Q: What does PBE+D3(BJ) give for CuScAsCl (R3m) (on the lattice of CuAlAsCl)?
A: The density of states within about 0.2 eV of the Fermi level is 0.709 states/eV per atom.

Task: estimate the MS2 result for Ni2Sb2SrZr (R3m).
Answer: density of states within about 0.2 eV of the Fermi level 0.212 states/eV per atom

Task: estimate the GGA-PBE result for ordered Ta0.5Nb0.5N (Pmm2).
Answer: energy of formation -1.15 eV per atom

Task: estimate the PET-OMat-S (machine-learned potential) result for Ge2NbSb (R3m) (remark: doubtful: it relaxed to a cell whose proportions differ from the given one's by over 8%).
Answer: lowest optical phonon at the zone centre (negative if imaginary) 74.03 cm⁻¹

Task: estimate the vdW-DF-C09 result for ordered Mg0.5Zn0.5S0.5Se0.5 (P3m1) (+1.6% uniaxial strain along [0001], other dimensions held).
Answer: computed smallest direct gap 1.952 eV

Q: What does GGA-PBEsol give for CMoNRu (P-6m2) (at 2 GPa)?
A: The change in volume is -0.568 %.

Task: estimate the r2SCAN meta-GGA result for ScGaAl2N4 (Pm) (+4.5% biaxial strain in the (010) plane, other dimensions held).
Answer: energy relative to the unstrained cell 59.40 meV/atom and mean in-plane stress, positive in tension 16.72 GPa

Task: estimate the SCAN result for ordered InP0.5Sb0.5 (P-4m2).
Answer: volume 29.7 Å³ per atom

Measurements on PdSn4 (Ccce) find a volume of 23.55 Å³/atom (diffraction).
Task: estimate the rev-vdW-DF2 result for PdSn4 (Ccce).
Answer: volume 24.3 Å³ per atom

Task: estimate the GGA-PBEsol result for TaTi3Si2Ge2 (Pmmm) (remark: doubtful: it includes the strain energy of another functional's geometry).
Answer: energy of formation -0.47 eV per atom

Q: What does HSE06@PBE give for a two-dimensional (2D) nanosheet of ordered GaSe0.5S0.5 (+2% biaxial strain in its plane) (remark: doubtful)?
A: The electron affinity is 3.92 eV.

Q: What does DFT-LDA give for MnP-type iron arsenide (at 5 GPa)?
A: The net moment is 0.00 μB per atom.

Q: What does GGA-PBEsol give for titanium orthosilicate (P2/c)?
A: The volume is 9.9 Å³ per atom.

Task: estimate the MACE-MPA-0 (machine-learned potential) result for Al2MnNi (P4/mmm) (-4.5% biaxial strain in the (100) plane).
Answer: volume 12.2 Å³ per atom

Task: estimate the PET-OMAD-S (machine-learned potential) result for WGeSi (C2/m).
Answer: lowest optical phonon at the zone centre (negative if imaginary) 109.9 cm⁻¹

Experiment gives AgLi (Pm-3m) a volume of 15.90 Å³/atom (diffraction).
Q: What does RPBE give for CsCl-type AgLi?
A: The volume is 17.0 Å³ per atom.

Q: What does GGA-PBE give for BiHf2KO6 (Pmm2) (remark: doubtful)?
A: The mean electron mass is 1.29 electron masses.

Task: estimate the MACE-MPA-0+D3(BJ) (machine-learned potential) result for Sr2ZrPbO6 (Amm2).
Answer: lowest optical phonon at the zone centre (negative if imaginary) -27.19 cm⁻¹

Task: estimate the PBE+rVV10L result for Pt2Se6V (C2/m) (-4.5% biaxial strain in the (001) plane, other dimensions held).
Answer: density of states within about 0.2 eV of the Fermi level 0.445 states/eV per atom, spin polarisation near the Fermi level 65.03 % and largest spin moment on one atom 1.347 μB

Task: estimate the RPBE result for Ba2LaNbO6 (C2/m) (+2% biaxial strain in the (001) plane, other dimensions held).
Answer: mean electron mass 0.79 electron masses

Q: What does PET-MAD-S 1.6 (machine-learned potential) give for BiF6Zn (R-3) (-2.4% uniaxial strain along [0001]) (remark: doubtful: it relaxed to a cell whose proportions differ from the given one's by over 8%)?
A: The volume is 14.7 Å³ per atom.

As measured, PbS0.5Se0.5 (alloy, Fm-3m) has a band gap of 0.33 eV (300 K).
Q: What does HSE06 hybrid DFT give for Pb2SeS (P-4m2)?
A: The computed band gap is 0.72 eV.

Task: estimate the WC result for ordered In0.5Ga0.5Te (P4/mmm).
Answer: density of states within about 0.2 eV of the Fermi level 0.460 states/eV per atom and mean Fermi velocity 7.669 10⁵ m/s

Measurements on ScCu (Pm-3m) find a melting point of 1399 K (B2).
Task: estimate the GGA-PBEsol result for B2 ScCu (Pm-3m).
Answer: density of states within about 0.2 eV of the Fermi level 0.663 states/eV per atom, mean Fermi velocity 4.941 10⁵ m/s and melting point 1414 K